DFT results

crystal; space group; case; method; remark; electron affinity [eV]; experiment
SnSi2Ge3(100) surface; I-4m2; 8.1 Å slab, dangling bonds saturated with H; RPBE; -; 3.25; -
ZnSnI4Br2; -; ultrathin sheet; HSE06@PBE; -; 4.91; -
ordered Si0.5Ge0.5(11-20) surface; R-3m; 3.9 Å slab, dangling bonds saturated with H; GGA-PBEsol; -; 2.93; -
ordered Zn0.25Cd0.75Se; I-42m; ultrathin sheet, 5 monolayers; PBE+D3(BJ); -; 4.82; -
Ga3As2Sb(100) surface; C2; 12.4 Å thick film; HSE06@PBE; -; 3.80; -
wurtzite magnesium telluride(10-10) surface; -; 16.0 Å thick film; PBE+D3(BJ); -; 3.42; -
ordered GaSe0.5S0.5; P3m1; ultrathin sheet, 2 monolayers; PBE+D3(BJ); doubtful; 4.27; -
SiO2 (silica); -; (001) surface slab, about 9 Å thick, with sulfur in place of the outermost oxygen; r²SCAN; -; 3.95; -
AlBNP(11-20) surface; P3m1; 9.5 Å thick film; WC; -; 3.50; -
LiCuS(11-20) surface; P63/mmc; 9.7 Å thick film; GGA-PBE; -; 3.42; -
HInO2(100) surface; Pmn21; 11.7 Å thick film; r²SCAN; -; 4.37; -
2H-tungsten disulfide; -; ultrathin sheet, 2 monolayers; LDA; -; 4.14; WS2 (R3m): electron affinity = 3.62 eV (film, 1 layer, inverse photoemission with UPS)
SnSSe; Cm; sheet, 1 layer; HSE06@PBE; doubtful; 5.05; -
ordered PbSe0.2Te0.8(110) surface; I4/mmm; 9.6 Å thick film; GGA-PBEsol; -; 3.85; -
Si (silicon); -; (311) face, 9.8 Å slab, dangling bonds saturated with H; HSE06@PBE; -; 3.38; -
ordered InBr0.5I0.5(110) surface; Amm2; 9.8 Å thick film; r²SCAN; -; 3.34; -